Simulation summary

Task: estimate the GGA-PBEsol result for ThRu2 (space group #141) (under +1% of biaxial strain in the (001) plane).
Answer: lattice constant a 5.406 Å and lattice constant c 7.432 Å

Q: What does r²SCAN give for caesium hexafluoroarsenate (CsAsF6) (space group #148)?
A: The lattice constant a is 7.658 Å, the lattice constant c is 7.877 Å, the density is 4.007 g/cm³, the mean distance to the nearest neighbour is 1.916 Å and the mean distance from As to its 6 nearest neighbours is 1.747 Å.
In experiments on CsAsF6 (R-3), a = 7.723 Å (single crystal, single-crystal X-ray diffraction).

Task: estimate the GGA-PBE result for H_O (site 6 of 6) in TaNbO5 (space group #10) (10% H).
Answer: lattice constant a 5.842 Å, lattice constant b 3.595 Å, lattice constant c 11.71 Å, mean distance from the doped site to its 2 nearest neighbours 1.929 Å and change in volume per atom -1.564 %

Q: What does PBE+D3(BJ) give for TiPBr (space group #156)?
A: The lattice constant a is 3.491 Å and the lattice constant c is 5.893 Å.

Q: What does LDA give for N substituting for O (next to 1 Al) in In2GaAlO6 (space group P-6m2) (1 in 24)?
A: The lattice constant a is 3.260 Å, the lattice constant c is 11.89 Å, the mean distance from the doped site to its nearest neighbour is 1.894 Å and the change in volume per atom is 0.432 %.

Q: What does r²SCAN give for Ba_Y (site 2 of 2) in Y2ScInN4 (space group #8) (12.5% Ba)?
A: The lattice constant a is 11.19 Å, the lattice constant b is 3.373 Å, the lattice constant c is 5.925 Å, the mean distance from the doped site to its 6 nearest neighbours is 2.616 Å and the change in volume per atom is 3.461 %.

Q: What does PBE+D3(BJ) give for TiSn2S6 (space group #12)?
A: The lattice constant a is 18.78 Å, the lattice constant b is 3.570 Å, the lattice constant c is 5.693 Å, the density is 4.158 g/cm³, the mean distance to the nearest neighbour is 2.500 Å and the β of the conventional cell is 91.09 °.

Task: estimate the GGA-PBE result for In_Sn in Ni3Cd2Sn2 (space group #12) (10% In).
Answer: lattice constant a 12.16 Å, lattice constant b 4.245 Å, lattice constant c 5.143 Å, mean distance from the doped site to its 5 nearest neighbours 2.697 Å and change in volume per atom -0.027 %

Task: estimate the GGA-PBEsol result for B_C in Hf2ZrCN2 (space group #156) (1 in 4).
Answer: lattice constant a 3.235 Å, lattice constant c 7.900 Å, mean distance from the doped site to its 6 nearest neighbours 2.297 Å and change in volume per atom 0.988 %

Task: estimate the PBE+D3(BJ) result for ordered GaSe0.75S0.25 (space group #156) (under +2% of biaxial strain in the (0001) plane).
Answer: lattice constant a 3.813 Å and lattice constant c 15.55 Å

Q: What does GGA-PBE give for Ta_Hf (site 1 of 2) in Ni3Ti-type HfPd3 (8.33% Ta)?
A: The lattice constant a is 5.650 Å, the lattice constant c is 9.297 Å, the mean distance from the doped site to its 12 nearest neighbours is 2.804 Å and the change in volume per atom is -0.248 %.

Task: estimate the r²SCAN result for ThIr3B2 (space group P6/mmm).
Answer: lattice constant a 5.465 Å and lattice constant c 3.232 Å
When it is measured, a = 5.449, c = 3.23 Å (CeCo3B2 type).

Q: What does GGA-PBE give for Ga substituting for Mg in MgZnSe2 (space group P-4m2) (1 in 8)?
A: The lattice constant a is 4.144 Å, the lattice constant c is 5.909 Å, the mean distance from the doped site to its 4 nearest neighbours is 2.619 Å and the change in volume per atom is 0.717 %.

Task: estimate the GGA-PBEsol result for Ag_Cu in copper diselenide (CuSe2) (space group #58) (1 in 8).
Answer: lattice constant a 4.993 Å, lattice constant b 6.158 Å, lattice constant c 3.764 Å, mean distance from the doped site to its 6 nearest neighbours 2.676 Å and change in volume per atom 2.249 %

Q: What does GGA-PBEsol give for an isolated sheet of chromium(III) oxide chloride (CrOCl)?
A: The lattice constant a is 3.160 Å, the lattice constant b is 3.834 Å and the height between the outermost atoms is 5.041 Å.

Q: What does GGA-PBE give for CsKF2 (space group P4/mmm)?
A: The lattice constant a is 4.135 Å and the lattice constant c is 5.823 Å.